compound & symmetry & system & method & computed electronic band gap [eV] & observed \\
\hline
tetragonal ordered Fe3Al0.5Ga0.5Si2 & I4/mmm & +3% [001] uniaxial strain & HSEsol & 0.0 & - \\
SrMgSe4 & I222 & - & DD-RSH-CAM & 2.2 & - \\
NbCuZn & P$\bar{6}$m2 & in the NbIrZn lattice & vdW-DF3-opt1 & 0.0 & - \\
Na$_{2}$GeSeTe & P2$_{1}$/m & - & vdW-DF-cx & 0.9 & - \\
Ti4AgAl5 & P4/mmm & - & AM05 & 0.0 & - \\
In$_{7}$NP$_{3}$As$_{3}$ & R3m & - & HSE06 & 0.0 & - \\
MgSc2SiN4 & I-42m & - & RS-DDH & 3.9 & - \\
In3GaAlSb5 & R3m & +4.5% shear strain between [0001] and [1-100] & PBEsol & 0.0 & - \\
InAl$_{2}$P$_{3}$ & P3m1 & (0001) plane strained biaxially by -0.5% & rev-vdW-DF2 & 1.2 & - \\
Ba3In2O6 & I4/mmm & - & vdW-DF-C09 & 0.9 & band gap = 2.8 eV (tetragonal, powder) \\
InGa$_{3}$P$_{3}$Sb & R3m & - & HSE06 & 0.3 & - \\
Sr$_{2}$GeTe$_{2}$F$_{2}$ & P$\bar{4}$m2 & - & r2SCAN & 1.3 & - \\
NaCuC$_{2}$ & P4/mmm & biaxially strained by +2% in the (110) plane, cell otherwise fixed & r2SCAN & 1.2 & - \\
ScIn$_{2}$GaN$_{4}$ & C2/m & - & HSE06 & 2.0 & - \\
Al$_{4}$S$_{4}$BrClI$_{2}$ & P1 & - & HSE06+D3(BJ) & 2.8 & - \\
YGaN$_{2}$ & P$\bar{4}$m2 & +1% axial strain along [100] at fixed cross-section & PBEsol & 0.4 & - \\
Ag$_{3}$RbS$_{2}$ & P$\bar{4}$m2 & 0.5 GPa & PBEsol & 0.0 & - \\
CsKAg$_{2}$O$_{4}$ & C2 & - & HSE06 & 2.9 & - \\
Sc4GaN5 & R-3m & - & CAM-B3LYP & 4.2 & - \\
MgZn$_{3}$S$_{3}$Se & Amm2 & (001) plane strained biaxially by -3% & PBEsol0 & 3.7 & - \\
orthorhombic Hg3SSeTe & Imm2, #44 & at the lattice parameters of Cd3SSeTe & rev-vdW-DF2 & 0.0 & - \\
tetragonal SnTiO3 & P4mm & - & HSE06 & 2.1 & SnTiO3 (R-3): band gap = 1.82 eV (powder, diffuse reflectance) \\
MgPt6Sn & P4/mmm & on the lattice of MgPt6Al & PBEsol & 0.0 & - \\
CsRbLiSb & P2$_{1}$/m & - & TASK & 2.6 & - \\
Ba$_{3}$La & Pmm2 & in the Ba$_{3}$Sr lattice & LDA & 0.0 & - \\
rock-salt NbC & - & [111] axis strained uniaxially by +2.25% & HSE06 & 0.0 & unstrained NbC (Fm-3m): band gap = 0 eV (a metal, no gap) \\
Y$_{2}$C & Cmcm & - & HISS & 0.0 & Y2C (R-3m): band gap = 0 eV (metallic, no gap) \\
MgSnS$_{2}$ & P3m1 & - & HSE06 & 2.2 & - \\
Ge$_{3}$Ga$_{3}$Sb$_{3}$SeS$_{2}$ & P31m & [11$\bar{2}$0] axis strained uniaxially by -1% & HISS & 1.0 & - \\
TiCrC & P4/nmm & - & SCAN+rVV10 & 0.0 & - \\
MgHgZn$_{3}$S$_{3}$Te$_{2}$ & Cm & - & r2SCAN+rVV10 & 0.9 & - \\
MgTe & C2/m & - & r2SCAN+D3(BJ) & 2.5 & MgTe (phase not stated): band gap = 3.49 eV \\